Benchmark for ZnC6H2O4N2·2H2O (P-1)

Volume: experiment: 9.71 Å³/atom (293 K, diffraction) | calculated: r2SCAN+rVV10 9.12 Å³/atom